First-principles data

According to EAM (force field), the (11-20) surface of Pt3Ag (R-3m) (8.3 Å film) has a surface energy of 2.11 J/m2.
At the AM05 level, MoTi₃ (Fm3̄m) shows a net moment of 0.00 μB/atom.
According to LDA, the (010) surface of NiSn2 (Pnma) (8.0 Å film) has a work function of 4.62 eV.
According to r2SCAN+SOC, Zn₄AgCu₃Li (Imm2) has an energy of formation of -0.07 eV/atom.
At the GFN1-xTB (tight binding) level, Ge₃C₄ (Cm) shows a density of states within about 0.4 eV of the Fermi level of 0.231 states/eV per atom.
According to r2SCAN, Sn₄Ag (Ccce) has a density of states within about 0.4 eV of the Fermi level of 0.440 states/eV per atom, a shear modulus (Hill average) of 11.26 GPa, a Young's modulus (Hill average) of 31.66 GPa, a Poisson's ratio (Hill average) of 0.405, a longitudinal speed of sound in a polycrystal of 3.066 km/s and a transverse speed of sound in a polycrystal of 1.224 km/s.
According to PBEsol, δ′-NbN has a density of states within about 0.4 eV of the Fermi level of 0.211 states/eV per atom.
At the HSE06 level, indium on the magnesium site in wolframite-type MoMgO₄ (1 in every 4 substituted) shows a calculated widest gap near the Fermi level of 2.584 eV, a calculated gap between filled and empty levels of 0.912 eV, a net spin moment of the cell of 0.982 μB and a largest spin moment on one atom of 0.717 μB. Measurements on MoMgO4 (C2/m) find an optical gap of 4.97 eV (the energy at which the edge's Urbach tails converge, from 100 to 500 K, by optical absorption, on a single crystal).